mBEEF gives NaRbS2Zn in C2/c, monoclinic (remark: doubtful: it includes the strain energy of another functional's geometry) a formation energy of -1.18 eV/atom.

MACE-MPA-0 (machine-learned potential) gives Ag2CdLa2Zn in P-3m1, trigonal a volume of 25.1 Å³/atom.

HSE06+D3 predicts that GeMgO3 in P21/m, monoclinic (-1.5% uniaxial strain along [010]) has a computed band gap of 5.33 eV. Experiment gives unstrained GeMgO3 (Pbca) an optical gap of 5.68 eV (polycrystal, 295 K, diffuse reflectance).

r2SCAN+rVV10 gives PdRuSi3V in Pmm2, orthorhombic a volume of 15.3 Å³/atom.

r2SCAN meta-GGA gives pyrochlore Ca2O7Ta2 a volume of 13.0 Å³/atom. In experiments on it, the volume is 12.67 Å³/atom (diffraction).

DFT (PBEsol) gives AgFPbSe in P4/nmm, tetragonal a volume of 19.6 Å³/atom.

M11-L predicts that HI2Sc in R3m, rhombohedral (+4.5% shear strain between [1-100] and [0001]) has a hole mass (harmonic mean over directions) of 1.105 m_e.

MACE-MPA-0 (machine-learned potential) predicts that Nb2RhTa3 in P4/mmm, tetragonal (+0.75% biaxial strain in the (001) plane) has a volume of 17.7 Å³/atom.

HSE06 hybrid DFT gives MoN4Na2Sn in I-4, tetragonal a computed smallest direct gap of 2.893 eV, a shear modulus (Hill average) of 36.86 GPa, a Young's modulus (Hill average) of 94.63 GPa, an elastic constant C11 of 123.0 GPa, an elastic constant C12 of 36.65 GPa and an elastic constant C13 of 60.79 GPa.

DFT (PBEsol) predicts that Au5Hg2Mg in I4/mmm, tetragonal has a lowest optical phonon at the zone centre (negative if imaginary) of 40.48 cm⁻¹.

HSE06 hybrid DFT gives Hf3ZrSb4O2 in Amm2 (remark: doubtful: it includes the strain energy of another functional's geometry) a formation energy of -1.17 eV/atom.

rVV10 predicts that F3Kr in P21/c, monoclinic (at 0.5 GPa) has a volume of 15.9 Å³/atom.

AM05 gives Li4OBr2 in I4/mmm (+2% biaxial strain in the (110) plane) a volume of 15.6 Å³/atom.

r2SCAN+rVV10 gives AgCu5Ru2 in P3m1, trigonal (on the lattice of Ru2NiCu5) a computed band gap of 0.00 eV.

r2SCAN meta-GGA predicts that Ag3K2LiO8V2 in P-4, tetragonal (+2% biaxial strain in the (001) plane) has a computed smallest direct gap of 1.894 eV.

SevenNet-0 (machine-learned potential) gives CuGa3Y2Zn4 in P-4m2, tetragonal (+2% biaxial strain in the (100) plane, other dimensions held) an energy relative to the unstrained cell of 7.467 meV/atom and a mean in-plane stress, positive in tension of 3.166 GPa.

r2SCAN meta-GGA predicts that PbGa2Se2Te2 in Cccm has a mean electronic relative permittivity of 10.05 and a long-wavelength refractive index (mean over directions) of 3.171.

r2SCAN meta-GGA gives GaNb15 in Pm-3m, cubic a formation energy of -0.05 eV/atom.

PBEsol+DMFT gives MoSi in P213, cubic a computed band gap of 0.00 eV.

PET-OMat-S (machine-learned potential) predicts that Cu13Co2 in C2/m has a lowest optical phonon at the zone centre (negative if imaginary) of 104.7 cm⁻¹.

MACE-MPA-0 (machine-learned potential) predicts that As3Ga4In3Sb4 in R3m, rhombohedral has a volume of 29.9 Å³/atom.

DFT (PBEsol) predicts that NbSnAs in P4/nmm (remark: without LO-TO splitting) has a highest zone-center phonon of 265 cm-1.

r2SCAN+D3(BJ) predicts that Ga2In4SSe5 in P3m1, trigonal has an electron effective mass of 0.14 m_e.

MACE-MPA-0 (machine-learned potential) predicts that Au4Cu4Ge in I4/mmm, tetragonal has an elastic constant C44 of 26.66 GPa, a Poisson's ratio (Hill average) of 0.424, a longitudinal speed of sound in a polycrystal of 3.281 km/s, a transverse speed of sound in a polycrystal of 1.190 km/s and an elastic Debye temperature of 161.5 K.

r2SCAN+D3(BJ) predicts that C6H6ClN in P21/m, monoclinic has a mean distance from the Cl site to its first shell of neighbours of 1.753 Å.

DFT (PBEsol) predicts that PbZrP2O8 in C2/m has a computed smallest direct gap of 4.206 eV.

HSE06 hybrid DFT gives Ba5Mg6 in P-6m2, hexagonal a density of states within about 0.4 eV of the Fermi level of 0.891 states/eV per atom, a shear modulus (Hill average) of 8.46 GPa, a Young's modulus (Hill average) of 21.67 GPa, an elastic constant C11 of 29.13 GPa, an elastic constant C12 of 10.00 GPa and an elastic constant C13 of 8.70 GPa.

HISS predicts that Mn3Si in P63/mmc (remark: not the ground state) has a computed band gap of 0.00 eV. In experiments on Mn3Si (Fm-3m), the band gap is 0 eV (a metal, no gap).

PET-OMat-S (machine-learned potential) gives CuPd9Sn2 in P4/mmm, tetragonal an elastic constant C44 of 66.07 GPa, a Poisson's ratio (Hill average) of 0.373, a longitudinal speed of sound in a polycrystal of 4.282 km/s, a transverse speed of sound in a polycrystal of 1.925 km/s and an elastic Debye temperature of 257.4 K.

PBEsol+DMFT predicts that MnFe4Pt2Ni in P2/m (Pmmm order) has a largest lasting moment of a d shell in the paramagnet of 3.517 μB and a largest instantaneous moment of a d shell of 3.694 μB.

CAM-B3LYP gives orthorhombic CaZrO3 in Pnma (+0.8% uniaxial strain along [010]) a computed smallest direct gap of 8.882 eV and a median energy of the optical transitions of 13.63 eV.

RPA@r2SCAN gives C3Cr2Ti2 in C2/m, monoclinic a formation energy of -0.54 eV/atom.